Computed values

DFT-PBEsol predicts that ordered GaSb₀.₇₅P₀.₂₅ (#215) has a volume of 26.2 Å³ per atom. PET-OMat-S (machine-learned potential) predicts that In₂K₃Cs₉As₆ (#6) has a volume of 41.9 Å³ per atom. r2SCAN+rVV10 predicts that GeBi₂Se₄ (#160) has a volume of 27.3 Å³ per atom. PET-OMat-S (machine-learned potential) predicts that Hf₅CP₂N₂ (#8) has a volume of 14.5 Å³ per atom. DFT-PBEsol gives TaRhO₄ (#109) a volume of 11.1 Å³ per atom. DFT-r2SCAN gives hexagonal WSi2 (P6222) a volume of 13.4 Å³ per atom. When WSi2 (I4/mmm) is measured, the volume is 13.48 Å³/atom (diffraction). SevenNet-0 (machine-learned potential) predicts that Ca₆SiGeO₂ (#44) has a volume of 21.3 Å³ per atom. GFN1-xTB (tight binding) gives AlGa₃In₂AsP₅ (#1) a volume of 23.3 Å³ per atom. DFT-PBE gives AlIn₂AsN₂ (#8) a volume of 17.5 Å³ per atom. DFT-PBE gives Ag₂PrSi₂ (#139) a volume of 19.4 Å³ per atom. In experiments on it, the volume is 19.15 Å³/atom (diffraction). SevenNet-0+D3(BJ) (machine-learned potential) gives orthorhombic cesium lead bromide a volume of 37.6 Å³ per atom. Experimentally, it has a volume of 39.66 Å³/atom (293 K, diffraction). DFT-PBEsol gives VMnLiO₄ (#63) (remark: not the ground state) a volume of 10.9 Å³ per atom. As measured, it has a volume of 11.45 Å³/atom (297 K, diffraction). DFT-PBEsol gives GeSi3 (C2/m) a volume of 20.8 Å³ per atom. DFT-PBEsol gives sodium hexafluorobismuthate (#225) a volume of 19.9 Å³ per atom. Experiment gives NaBiF6 (R-3) a volume of 16.36 Å³/atom (diffraction). DFT-PBE gives PbTiNb₂Sr₄O₁₂ (#123) a volume of 14.5 Å³ per atom. PET-OMAD-S (machine-learned potential) gives FeTeSe (#31) a volume of 18.2 Å³ per atom. PBE+D3(BJ) predicts that CaAsTe₃ (#148) has a volume of 32.6 Å³ per atom. PET-OMat-S (machine-learned potential) gives Pr₃LaMg₈ (#115) a volume of 27.7 Å³ per atom. rev-vdW-DF2 predicts that Ta2W4C3N3 (Cm) has a volume of 10.5 Å³ per atom. rigid-ion Morse (force field) gives α-quartz GeO2 (P3121) a volume of 16.6 Å³ per atom. In experiments on GeO2 (P3121), the volume is 13.54 Å³/atom (298 K, diffraction). DFT-PBEsol predicts that PbBi₂La (#123) has a volume of 29.9 Å³ per atom. PET-OMat-S (machine-learned potential) predicts that Cd₄HgZn₃Te₈ (#5) has a volume of 33.7 Å³ per atom. DFT-r2SCAN gives NbZr₂CN₂ (#44) a volume of 11.9 Å³ per atom. DFT-PBE predicts that Mg2SeTe (P-6m2) has a volume of 23.8 Å³ per atom.